Crystal  Space group  Case  Functional  Remark  top zone-centre optical mode [cm-1]  experiment
Cd₄Hg₄S₇Se  P3m1  -  PET-OMAD-S (machine-learned potential)  without LO-TO splitting  287  -
B₂Cr₂In  Cmmm  +1.5% uniaxial strain along [010]  SevenNet-l3i5 (machine-learned potential)  without LO-TO splitting  963  -
Pb3S2Se  C2/c  -  PBEsol  without LO-TO splitting  209  -
AuGaS2  P42/m  -  PBEsol  without LO-TO splitting  375  -
delafossite CuInO₂  R3̄m  +1.2% shear strain between [11-20] and [1-100]  PBEsol  without LO-TO splitting  656  unstrained CuInO2 (3-layer polytype, R-3m): highest zone-centre phonon = 678 cm⁻¹ (powder, Raman)
NbO₁₀P₂Ta  Amm2  -  HISS  without LO-TO splitting  1153  -
V2Fe  Cmcm  -  PBEsol  without LO-TO splitting  342  -
B4 OZn  -  +1.6% biaxial strain in the (11-20) plane  PBEsol  without LO-TO splitting  527  OZn (P63mc): highest zone-centre phonon = 552 cm⁻¹ (the silent B1 mode, at 10 K, by inelastic neutron scattering, on a single crystal)
In3AlAs2Sb2  P3m1  -  LDA  without LO-TO splitting  334  -
Mo₃TaV₂  Cmmm  -  PET-MAD-S 1.6 (machine-learned potential)  without LO-TO splitting  248  -
Nb2CuSi2  Immm  -  HSE06  without LO-TO splitting  457  -
BeZn3Se2Te2  Pmm2  -  r²SCAN  without LO-TO splitting  476  -